tetragonal Cu<sub>2</sub>Ta (I4/mmm, No. 139) was studied in HSE06 hybrid DFT, where its computed band gap equals 0.00 eV.

Within DFT (PBEsol), Pt5TiGe3 (Amm2) (on the lattice of Pt5NiGe3) is found to have a density of states within about 0.2 eV of the Fermi level of 0.544 states/eV per atom.

Within GW (G0W0 from HSE06), orthorhombic Al<sub>2</sub>GaIn<sub>3</sub>As<sub>6</sub> (C222, No. 21) is found to have a computed smallest direct gap of 1.369 eV.

Within TPSSh, cubic lanthanum gallate is found to have a computed smallest direct gap of 4.475 eV and a median energy of the optical transitions of 8.921 eV. When LaGaO3 (Pnma) is measured, the band gap is 4.4 eV.

tetragonal Ag<sub>4</sub>La<sub>5</sub>Si (P4/mmm, No. 123) was studied in OFR2, where its density of states within about 0.2 eV of the Fermi level equals 0.926 states/eV per atom.

monoclinic MgSbTe<sub>2</sub>Cl (C2/m, No. 12) was studied in PET-OMAD-S (machine-learned potential), where its bulk modulus equals 22 GPa.

HfZr2SSe5 (P3m1) was studied in HSE06+D3(BJ) (remark: doubtful: it includes the strain energy of another functional's geometry), where its formation energy equals -1.58 eV/atom.

Within r2SCAN meta-GGA, tetragonal Ac<sub>2</sub>MnO<sub>4</sub> (I4/mmm, No. 139) (remark: doubtful) is found to have a formation energy of -3.13 eV/atom.

Within HSE06@PBE, monoclinic Cd<sub>6</sub>S<sub>2</sub>Se<sub>3</sub>Te (Pm, No. 6) (under uniaxial strain of -0.8% in the [001] direction) is found to have a computed band gap of 1.11 eV.

Within HSE06 hybrid DFT, Cs2HfBr5I (I4mm) (-1% biaxial strain in the (110) plane) is found to have a volume of 39.6 Å³/atom.

Within PET-OMat-S (machine-learned potential), Zr2Sn (I4/mcm) (remark: without LO-TO splitting) is found to have a highest zone-center phonon frequency of 245 cm-1.

Within TM, tetragonal AgSc<sub>3</sub>CdMg (I4/mmm, No. 139) (ε<sub>biax</sub> = -1% in the (110) plane) is found to have a density of states within about 0.4 eV of the Fermi level of 0.972 states/eV per atom.

Within DD-r2SCANH, Sc6AsN5 (P31m) is found to have a computed band gap of 3.01 eV.

Within r2SCAN+rVV10, VZnCd2In3 (C2/m) is found to have a computed band gap of 0.00 eV.

CsAuZnSe2 (Cmme) was studied in AM05, where its computed band gap equals 1.74 eV.

SrCa2NP (P4/mmm) was studied in TASK, where its computed band gap equals 1.57 eV.